1. trigonal La2O2Se [P-3m1], +2% uniaxial strain parallel to [0001]: PET-OMat-S (machine-learned potential) cell volume per atom 21.1 Å³ per atom [experiment: unstrained La2O2Se (P-3m1): volume 20.44 Å³/atom (diffraction)]
2. BaYMn2O5 [P4/mmm], +1.2% uniaxial strain along [001]: BLYP (remark: not the ground state) N(E) within ~0.2 eV of EF 0.288 states/eV per atom, spin polarisation near the Fermi level 16.00 %, highest spin moment of any atom 3.592 μ_B [experiment: unstrained BaYMn2O5 (P4/nmm): ordered moment 3.91 μB (for Mn, powder neutron diffraction)]
3. hexagonal Hg3Ba3As2P [P-6]: GGA-PBE cell volume per atom 30.0 Å³ per atom
4. Sb [P4/mmm]: GGA-PBE density ρ 6.741 g/cm3, mean nearest-neighbor separation 3.091 Å, unit-cell parameter a 3.115 Å, length of lattice vector c 3.091 Å, mean distance between the antimony site and the 6 closest atoms 3.107 Å [experiment: Sb (R-3m): density 6.691 g/cm³ (293 K)]
5. tetragonal ZrSiO4 [I4_1md]: DFT-LDA (remark: doubtful) density ρ 5.029 g/cm3 [experiment: ZrSiO4 (zircon, I41/amd): density 4.7 g/cm³ (mineral)]
6. orthorhombic PbNa2SiO4 [Pmmm]: PBE+D3(BJ) bulk modulus B 103 GPa
7. MgSnN2 [P3m1]: PET-OMat-S+D3(BJ) (machine-learned potential) (remark: without LO-TO splitting) highest phonon wavenumber at q = 0 (without LO–TO splitting) 646 cm^-1
8. monoclinic Ge5SiN8 [Pm], -2% (100) biaxial strain: PET-OMAD-S (machine-learned potential) strain-induced change in total energy 10.60 meV per atom, mean in-plane stress (negative in compression) -7.170 GPa
9. monoclinic Ga5In2As2Sb5 [Cm], -1% (100) biaxial strain: PET-OMat-S (machine-learned potential) cell volume per atom 29.4 Å³ per atom
10. 4H-SiC [P63mc], at 2.5 GPa: PET-MAD-S 1.6 (machine-learned potential) lowest Γ-point phonon frequency excluding acoustic modes (imaginary reported as negative) 191.1 cm^-1
11. Au [Fm-3m], at 4 GPa: MACE-MPA-0 (machine-learned potential) cell volume per atom 17.6 Å³ per atom [experiment: Au (Fm-3m) at ambient pressure: volume 16.96 Å³/atom (diffraction)]
12. hexagonal TiGeC2 [P6_3mc], -0.8% (0001) biaxial strain: GGA-PBEsol strain-induced change in total energy 1.853 meV per atom, mean in-plane stress (negative in compression) -3.010 GPa
13. Ge3Si3N8 [Cc], -1% biaxial strain in the (100) plane: HSE06@PBE computed band gap Eg 4.98 eV
14. SnAsBr [P3m1]: r²SCAN+D3(BJ) unit-cell parameter a 3.990 Å, length of lattice vector c 6.200 Å, density ρ 5.315 g/cm3, mean nearest-neighbor separation 2.761 Å
15. rhombohedral Na7Pt4Sb [R3]: PET-MAD-S 1.6 (machine-learned potential) elastic stiffness c11 21.86 GPa, elastic stiffness c12 18.29 GPa, elastic stiffness c13 18.43 GPa, elastic stiffness c33 41.98 GPa, elastic stiffness c44 6.88 GPa
16. trigonal AgCuB2C2 [P-3m1]: rev-vdW-DF2 N(E) within ~0.2 eV of EF 0.169 states/eV per atom
17. hexagonal La2O3 [P6/mmm], P-62m symmetry prior to optimization: GGA-PBE (remark: doubtful: it includes the strain energy of another functional's geometry) energy per atom referenced to the P-3m1 structure 207.6 meV per atom
18. orthorhombic NbTaK2O6 [Amm2]: SevenNet-0 (machine-learned potential) formation energy per atom -2.59 eV per atom
19. orthorhombic Zn4Cu2AuPt [Pmmm]: r²SCAN N(E) within ~0.2 eV of EF 0.252 states/eV per atom
20. trigonal Hg2Cd4S3Se3 [P3m1]: rSCAN computed minimum direct energy gap 0.273 eV
21. trigonal In4Se3S [P3m1]: PET-OMAD-S+D3(BJ) (machine-learned potential) bulk modulus B 37 GPa
22. orthorhombic W2TaHfSi4 [Pmmm]: GGA-PBEsol N(E) within ~0.2 eV of EF 0.494 states/eV per atom
23. NbCrN [P4/nmm], +2.4% biaxial strain in the (001) plane, other dimensions held: GGA-PBE mean nearest-neighbor separation 2.079 Å, d_min(Nb–first shell) 2.202 Å, largest Nb–ligand distance in the first coordination shell 2.314 Å
24. tetragonal TaO2F [P4/mmm], -2.4% uniaxial strain parallel to [001]: HSE06@PBE computed minimum direct energy gap 4.312 eV [experiment: unstrained TaO2F (perovskite-type with empty A site, Pm-3m): band gap 4.1 eV (powder, diffuse reflectance)]
25. Ca2TiRuO6 [I4/m], on the lattice of Sr2TiRuO6: r²SCAN density of states at the Fermi level 0.263 states/eV per atom, spin polarisation near the Fermi level -100 %, highest spin moment of any atom 1.151 μ_B
26. Pt4GeSi3 [Pm], +1% biaxial strain in the (010) plane: GGA-PBEsol largest Ge–ligand distance in the first coordination shell 2.911 Å, (010) out-of-plane strain -1.217 %
27. CuAu-ordered GaAlN2 [P-4m2]: HSE computed band gap Eg 3.94 eV
28. tetragonal Cu2Mg [I4/mmm], -1.5% uniaxial strain parallel to [100]: PET-MAD-S 1.6 (machine-learned potential) strain-induced change in total energy 0.277 meV per atom, uniaxial tensile stress (negative in compression) -0.388 GPa
29. B1 LaAs, -3.6% (001) biaxial strain: DFT-LDA strain-induced change in total energy 51.94 meV per atom, mean in-plane stress (negative in compression) -8.926 GPa
30. rhombohedral Li2Na2SSe [R3m]: GGA-PBE (remark: without LO-TO splitting) highest phonon wavenumber at q = 0 (without LO–TO splitting) 295 cm^-1
31. hexagonal GaS [P6_3/mmc]: PBE+D3(BJ) formation energy per atom -0.49 eV per atom [experiment: GaS (hexagonal, P63/mmc): formation enthalpy -209.2 kJ/mol (298 K)]
32. PbTiO2S [P4mm], at 5 GPa: r²SCAN directionally averaged hole effective mass (harmonic mean) 0.423 mₑ